DFT results

At the HSE06+BSE level, ScAl3N4 (#38) (P = 2 GPa) shows an exciton binding energy (lowest direct state) of 0.300 eV and a BSE refractive index at 589 nm of 2.367.
According to HSE06+BSE, LiTlZrF6 (#149) (under biaxial strain of -3% in the (0001) plane) has an exciton binding energy (lowest direct state) of 1.826 eV, a lowest bright exciton energy of 4.986 eV and a BSE refractive index at 589 nm of 1.712.
In experiments on Na0.5Bi0.5TiO3 (alloy, R3c), the refractive index is 2.346 (film, at 2066 nm, ellipsometry). At the HSE06+BSE level, NaBiTi2O6 (#25) shows an exciton binding energy (lowest direct state) of 0.833 eV, a lowest bright exciton energy of 4.460 eV and a BSE refractive index at 589 nm of 2.349.
Experiment gives BaWO4 (I41/a) a refractive index of 1.84. At the HSE06+BSE level, tetragonal BaWO4 shows an exciton binding energy (lowest direct state) of 2.046 eV, a lowest bright exciton energy of 4.549 eV and a BSE refractive index at 589 nm of 1.930.